HSE06 (partly with r2SCAN force constants) + T-matrix and Boltzmann transport gives antimony on the gallium site (SbGa) in beta-gallium(III) oxide (No. 12) (octahedral Ga site, neutral charge state, defect concentration 1 × 10²⁰ cm⁻³, directionally averaged) (remark: the same calculation in r2SCAN missed its lab check) a κ$_{L}$ (300 K, defect mass perturbation only) of 15.5 W/m-K and a LTC at 300 K with the defect modelled solely by changes in interatomic force constants of 13.2 W/m-K. r2SCAN + T-matrix and Boltzmann transport gives lithium on the aluminum site (LiAl) in sapphire (aluminum oxide) (q = -2, defect density 1×10²⁰ cm⁻³, without phonon-carrier scattering, orientational average) (remark: this method missed its lab check on dopants that give free carriers; the defect's scattering is probably a little low) a LTC at 300 K with the defect modelled solely by changes in interatomic force constants of 33.0 W/m-K. HSE06 (partly with r2SCAN force constants) + T-matrix and Boltzmann transport gives Sn on Si's site in beta-Si3N4 (P63/m) (neutral, 1e20 defects/cm³, averaged over directions) (remark: the same calculation in r2SCAN missed its lab check; may not be converged in the phonon mesh; this method makes the pure crystal's conductivity far too high) a κ$_{lat}$ at 300 K with boundary scattering (L = 20 nm) of 17.3 W/m-K, a κ$_{lat}$ at 300 K with boundary scattering (L = 100 nm) of 30.2 W/m-K and a κ$_{lat}$ at 300 K with boundary scattering (L = 1000 nm) of 45.0 W/m-K. PBEsol (partly with r2SCAN force constants) + T-matrix and Boltzmann transport gives germanium on the arsenic site (GeAs) in cubic aluminum arsenide (q = -1, defect density 1×10²⁰ cm⁻³, without phonon-carrier scattering) (remark: the same calculation in r2SCAN missed its lab check on dopants that give free carriers; the defect's scattering is probably a little low; the change in the bonds probably reaches beyond the atoms calculated) a LTC at 300 K with the defect modelled solely by changes in interatomic force constants of 59.6 W/m-K. r2SCAN + T-matrix and Boltzmann transport gives an erbium-for-carbon substitution in 4H-SiC (polytype 4H, site C(k), defect charge +3, Er relaxed off-site (akin to interstitial + adjacent vacancy), defect density 1e20 cm^-3, scattering by free carriers excluded, direction-averaged) (remark: this method missed its lab check on dopants that give free carriers) a κ$_{L}$ (300 K, defect mass perturbation only) of 138 W/m-K. HSE06 (partly with r2SCAN force constants) + T-matrix and Boltzmann transport predicts that an interstitial hydrogen atom ($\mathrm{H_{i}}$) in indium gallium zinc oxide (No. 160) (ordered structure, +1 charge state, defect concentration 1×10²⁰ cm⁻³, electron-phonon scattering neglected) (remark: the same calculation in r2SCAN missed its lab check on dopants that give free carriers; the defect's scattering is probably a little low; the real, disordered material conducts heat much less well; rough, as an atom is too loosely held to be harmonic) has a phonon thermal conductivity normal to the c-axis at 300 K of 21.1 W/m-K and a κ$_{L}$ ∥ c at 300 K of 15.4 W/m-K. HSE06 (partly with r2SCAN force constants) + T-matrix and Boltzmann transport gives an interstitial iron atom ($\mathrm{Fe_{i}}$) in 2H-aluminum nitride (q = +2, w/o free-carrier scattering, directional avg.) (remark: the same calculation in r2SCAN missed its lab check on dopants that give free carriers; the defect's scattering is probably a little low) a lattice thermal conductivity at 300 K for a defect concentration of 1 × 10¹⁷ cm⁻³ of 340 W/m-K, a κ$_{L}$ at 300 K with 1 × 10¹⁸ defects/cm³ of 335 W/m-K, a phonon thermal conductivity at 300 K and a defect density of 1 × 10¹⁹ cm⁻³ of 300 W/m-K, a κ$_{latt}$(300 K) at a defect concentration of 1×10²⁰ cm⁻³ of 169 W/m-K and a κ$_{L}$ at 300 K with 1 × 10²¹ defects/cm³ of 55.8 W/m-K. HSE06 (partly with r2SCAN force constants) + T-matrix and Boltzmann transport gives carbon on the antimony site (CSb) in cubic gallium antimonide (q = -1, defect density 1×10²⁰ cm⁻³, without phonon-carrier scattering) (remark: the same calculation in r2SCAN missed its lab check on dopants that give free carriers; the defect's scattering is probably a little low) a κ$_{lat}$ at 300 K with boundary scattering (L = 20 nm) of 3.50 W/m-K, a κ$_{lat}$ at 300 K with boundary scattering (L = 100 nm) of 7.16 W/m-K and a κ$_{lat}$ at 300 K with boundary scattering (L = 1000 nm) of 15.0 W/m-K. r2SCAN + T-matrix and Boltzmann transport predicts that Fe on Ge's site in zinc-blende GeSi (F-43m) (ordered model, charge -1, 1 unpaired electron, no free-carrier scattering, 1e20 defects/cm³) (remark: this method missed its lab check on dopants that give free carriers; leaves out scattering by the defect's spin or reorientation; rough, as its electronic state depends on the k-points; the real, disordered material conducts heat much less well) has a κ$_{L}$ (300 K, defect mass perturbation only) of 118 W/m-K and a LTC at 300 K with the defect modelled solely by changes in interatomic force constants of 30.2 W/m-K. r2SCAN + T-matrix and Boltzmann transport predicts that fluorine on the phosphorus site (FP) in B3 aluminum phosphide (zero net charge, vacancy-interstitial-type complex with fluorine off-center, concentration 1x10^20 cm^-3) (remark: this method missed its lab check) has a κ$_{lat}$ at 300 K with boundary scattering (L = 20 nm) of 9.88 W/m-K, a κ$_{lat}$ at 300 K with boundary scattering (L = 100 nm) of 17.7 W/m-K and a κ$_{lat}$ at 300 K with boundary scattering (L = 1000 nm) of 28.2 W/m-K. r2SCAN + T-matrix and Boltzmann transport gives an interstitial oxygen atom ($\mathrm{O_{i}}$) in zincblende indium phosphide (No. 216) (electrically neutral, 1x10^20 defects/cc) (remark: this method missed its lab check; rough, as an atom is too loosely held to be harmonic) a κ$_{lat}$ at 300 K with boundary scattering (L = 20 nm) of 3.92 W/m-K, a κ$_{lat}$ at 300 K with boundary scattering (L = 100 nm) of 8.56 W/m-K and a κ$_{lat}$ at 300 K with boundary scattering (L = 1000 nm) of 15.7 W/m-K. r2SCAN + T-matrix and Boltzmann transport predicts that tin on the hafnium site (SnHf) in monoclinic hafnia (neutral charge state, isotropic average) (remark: this method missed its lab check; the host's anharmonic force constants fit less well than usual) has a lattice thermal conductivity at 300 K for a defect concentration of 1 × 10¹⁷ cm⁻³ of 13.0 W/m-K, a κ$_{L}$ at 300 K with 1 × 10¹⁸ defects/cm³ of 13.0 W/m-K, a phonon thermal conductivity at 300 K and a defect density of 1 × 10¹⁹ cm⁻³ of 13.0 W/m-K, a κ$_{latt}$(300 K) at a defect concentration of 1×10²⁰ cm⁻³ of 12.3 W/m-K and a κ$_{L}$ at 300 K with 1 × 10²¹ defects/cm³ of 9.07 W/m-K. HSE06 (partly with r2SCAN force constants) + T-matrix and Boltzmann transport predicts that carbon on the boron site (CB) in cubic boron arsenide (q = +1, defect density 1×10²⁰ cm⁻³, without phonon-carrier scattering) (remark: the same calculation in r2SCAN missed its lab check on dopants that give free carriers) has a κ$_{L}$ (300 K, defect mass perturbation only) of 1620 W/m-K and a LTC at 300 K with the defect modelled solely by changes in interatomic force constants of 766 W/m-K. HSE06 (partly with r2SCAN force constants) + T-matrix and Boltzmann transport gives Na on C's site in C (Fd-3m) (neutral, 3 unpaired electrons) (remark: the same calculation in r2SCAN missed its lab check; leaves out scattering by the defect's spin or reorientation; rough, as it's largely extrapolated to long waves; from a small supercell, whose images affect the defect strongly; rough, as an atom is too loosely held to be harmonic) a κ$_{L}$ at 300 K with 1 × 10²¹ defects/cm³ of 114 W/m-K. HSE06 (partly with r2SCAN force constants) + T-matrix and Boltzmann transport gives sodium on the boron site (NaB) in c-boron nitride (q = -2, defect density 1×10²⁰ cm⁻³, without phonon-carrier scattering) (remark: the same calculation in r2SCAN missed its lab check on dopants that give free carriers) a κ$_{L}$ (300 K, defect mass perturbation only) of 667 W/m-K. Experimentally, GeO2 (P42/mnm) has a thermal conductivity of 52.9 W/(m K) (film, 1100 nm, along c, 300 K, time-domain thermoreflectance). r2SCAN + Boltzmann transport (3- and 4-phonon and isotope scattering) gives rutile germania (remark: not checked against measurements) a phonon thermal conductivity normal to the c-axis at 300 K of 44.6 W/m-K and a κ$_{L}$ ∥ c at 300 K of 71.3 W/m-K. r2SCAN + T-matrix and Boltzmann transport gives Cr on Ga's site in wurtzite GaN (P63mc) (charge +1, 2 unpaired electrons, no free-carrier scattering, 1e20 defects/cm³, averaged over directions) (remark: this method missed its lab check on dopants that give free carriers; the defect's scattering is probably a little low; leaves out scattering by the defect's spin or reorientation; the change in the bonds probably reaches beyond the atoms calculated) a κ$_{lat}$ at 300 K with boundary scattering (L = 20 nm) of 19.4 W/m-K, a κ$_{lat}$ at 300 K with boundary scattering (L = 100 nm) of 50.5 W/m-K and a κ$_{lat}$ at 300 K with boundary scattering (L = 1000 nm) of 111 W/m-K. PBEsol (partly with r2SCAN force constants) + T-matrix and Boltzmann transport predicts that barium on the magnesium site (BaMg) in B1 magnesium oxide (electrically neutral, 1x10^20 defects/cc) (remark: the same calculation in r2SCAN missed its lab check) has a κ$_{lat}$ at 300 K with boundary scattering (L = 20 nm) of 15.1 W/m-K, a κ$_{lat}$ at 300 K with boundary scattering (L = 100 nm) of 21.9 W/m-K and a κ$_{lat}$ at 300 K with boundary scattering (L = 1000 nm) of 27.6 W/m-K. HSE06 (partly with r2SCAN force constants) + T-matrix and Boltzmann transport predicts that an interstitial silicon atom ($\mathrm{Si_{i}}$) in c-boron phosphide (electrically neutral, 1x10^20 defects/cc) (remark: the same calculation in r2SCAN missed its lab check; from a small supercell, whose images affect the defect strongly) has a κ$_{lat}$ at 300 K with boundary scattering (L = 20 nm) of 25.6 W/m-K, a κ$_{lat}$ at 300 K with boundary scattering (L = 100 nm) of 53.1 W/m-K and a κ$_{lat}$ at 300 K with boundary scattering (L = 1000 nm) of 91.9 W/m-K. HSE06 (partly with r2SCAN force constants) + T-matrix and Boltzmann transport gives an interstitial oxygen atom ($\mathrm{O_{i}}$) in zincblende gallium phosphide (q = -2, defect density 1×10²⁰ cm⁻³, without phonon-carrier scattering) (remark: the same calculation in r2SCAN missed its lab check on dopants that give free carriers; the defect's scattering is probably a little low) a lattice thermal conductivity κ$_{L}$ at 300 K with the defect modeled as a massless force-constant perturbation of 43.7 W/m-K. PBEsol (partly with r2SCAN force constants) + T-matrix and Boltzmann transport gives Ca on Ge's site in diamond-cubic Ge (Fd-3m) (charge -2, Ca relaxed off the site, like an interstitial beside a vacancy, no free-carrier scattering) (remark: the same calculation in r2SCAN missed its lab check on dopants that give free carriers; rough, as it's largely extrapolated to long waves; from a small supercell, whose images affect the defect strongly; the host's gap nearly or wholly closes in this functional; rough, as an atom is too loosely held to be harmonic; sensitive to a small gap between the defect's levels) a κ$_{L}$ at 300 K with 1 × 10²¹ defects/cm³ of 6.32 W/m-K. r2SCAN + T-matrix and Boltzmann transport gives magnesium on the indium site (MgIn) in wurtzite indium nitride (No. 186) (q = -1, w/o free-carrier scattering, directional avg.) (remark: this method missed its lab check on dopants that give free carriers; the defect's scattering is probably a little low) a lattice thermal conductivity at 300 K for a defect concentration of 1 × 10¹⁷ cm⁻³ of 118 W/m-K, a κ$_{L}$ at 300 K with 1 × 10¹⁸ defects/cm³ of 116 W/m-K, a phonon thermal conductivity at 300 K and a defect density of 1 × 10¹⁹ cm⁻³ of 104 W/m-K, a κ$_{latt}$(300 K) at a defect concentration of 1×10²⁰ cm⁻³ of 67.3 W/m-K and a κ$_{L}$ at 300 K with 1 × 10²¹ defects/cm³ of 27.5 W/m-K. r2SCAN + T-matrix and Boltzmann transport gives an yttrium substitutional (YSi) in diamond cubic silicon (No. 227) (1E20 defects/cm3 of charge +1, Y relaxes away from the ideal site, phonon scattering by carriers not included) (remark: this method missed its lab check on dopants that give free carriers; rough, as its electronic state depends on the k-points; sensitive to a small gap between the defect's levels) a κ$_{lat}$ at 300 K with boundary scattering (L = 20 nm) of 11.5 W/m-K, a κ$_{lat}$ at 300 K with boundary scattering (L = 100 nm) of 19.2 W/m-K and a κ$_{lat}$ at 300 K with boundary scattering (L = 1000 nm) of 26.5 W/m-K. HSE06 (partly with r2SCAN force constants) + T-matrix and Boltzmann transport gives iron on the tin site (FeSn) in rutile tin dioxide (defect conc. 1E20/cm3, q = +1, 3 unpaired e⁻, directional avg., excl. free-carrier scattering) (remark: the same calculation in r2SCAN missed its lab check on dopants that give free carriers; leaves out scattering by the defect's spin or reorientation; the change in the bonds probably reaches beyond the atoms calculated) a κ$_{L}$ (300 K, defect mass perturbation only) of 43.4 W/m-K.